Calculated properties

SnMgP₂O₈ (space group C2/m, no. 12) / r²SCAN / V/N: 11.3 Å³/atom
TaW₇ intermetallic (space group I4/mmm, no. 139) / GFN1-xTB (tight binding) / bulk modulus B: 323 GPa
CoNaC₄O₄ (space group I4̄m2, no. 119) / PBEsol / V/N: 15.3 Å³/atom [measured: CoNaC4O4 (Pbcm): volume = 17.49 Å³/atom (diffraction)]
Ga₄PAsSb₂ (space group Amm2, no. 38), at 1 GPa / r²SCAN / V/N: 24.7 Å³/atom
potassium ruthenium aluminum hydride (KRuAlH₆) (space group P312, no. 149) / MACE-MPA-0 (machine-learned potential) / formation energy: -0.31 eV/atom
BaAgPO4 (space group I-4) / MGGAC / median photon energy of the optical transitions: 11.61 eV
ZnO (space group Pm-3m) / HSE06 (remark: doubtful) / calculated bandgap: 0.86 eV [measured: ZnO (P63mc): band gap = 3.37 eV (powder, 10 K, photoluminescence)]
LuNb₂Al₄ intermetallic (space group I4/mmm, no. 139), +2% biaxial strain in the (001) plane / r2SCAN+SOC / V/N: 18.6 Å³/atom